DFT results

| crystal | space group | system | functional | remark | result | experiment |
|---|---|---|---|---|---|---|
| Ta2Nb2AsP3 | Pmm2 | - | LAK | doubtful: it includes the strain energy of another functional's geometry | formation energy -0.89 eV/atom | - |
| CdHg4Se4Te (010) surface | Imm2 | 4.5 Å thick film | GGA-PBE | - | ionization energy 5.28 eV | - |
| Ca2AuAs | Immm | neutral missing As atom, 32-atom supercell, -3% in-plane biaxial strain, (110)-oriented in the ordered crystal's frame, pure-element reservoirs | MACE-MPA-0 (machine-learned potential) | - | formation energy 2.19 eV | - |
| W2SeTe3 | P3m1 | I substituting for Te (site 3 of 3), 1 in 12 | r2SCAN meta-GGA | doubtful: it includes the strain energy of another functional's geometry | substitution energy 1.20 eV | - |
| HfCuGe (001) surface | I4/mmm | 20.0 Å thick film | DFT-LDA | - | density of states within about 0.2 eV of the Fermi level 0.388 states/eV per atom | - |
| cobalt monoboride (001) surface | Pnma | 3.9 Å thick film | GGA-PBEsol | - | density of states within about 0.2 eV of the Fermi level 1.159 states/eV per atom | - |
| 2H-LaBr2 | P63/mmc | - | PBE+D3(BJ) | - | volume 32.8 Å³/atom | volume 33.71 Å³/atom (diffraction) |
| K2Na3Ag3Se4 | Cm | - | GGA-PBE | doubtful: the cell and its end members may not have kept one structure | energy of mixing from KAg3Se2 and KNa3Se2 in the C2/m structure -36.26 meV/atom | - |
| BaSr2TiMoO8 | R3m | - | GGA-PBEsol | doubtful | hole mass (harmonic mean over directions) 1.562 m_e | - |
| TiMoCu2 | Pmn2_1 | - | DFT-LDA | - | density of states within about 0.2 eV of the Fermi level 1.133 states/eV per atom | - |
| In2Ga2AlAs5 | Cm | Hg replacing In (site 1 of 2), 1 of 6 replaced | DFT-LDA | - | theoretical gap between filled and empty levels 0.000 eV | - |
| Pb2SeTe | Pmc21 | (110) surface, 15.9 Å film | MACE-MPA-0 (machine-learned potential) | - | surface energy 0.12 J/m2 | - |
| WMo3SSe7 | Cm | sheet, 1 layer | r2SCAN+D3(BJ) | - | theoretical smallest direct gap 1.588 eV | - |
| BiSb3Se6 | - | neutral Bi-on-Sb antisite (site 1 of 3) in a sheet, 20-atom cell | DFT-LDA | - | electron affinity 4.96 eV | - |
| In2AlP2As | Cm | (010) surface, 10.3 Å film | PBE+D3 | - | ionization energy 5.13 eV | - |
| Th3Rh3Al2Ga | Amm2 | - | GGA-PBEsol | - | volume 19.9 Å³/atom | - |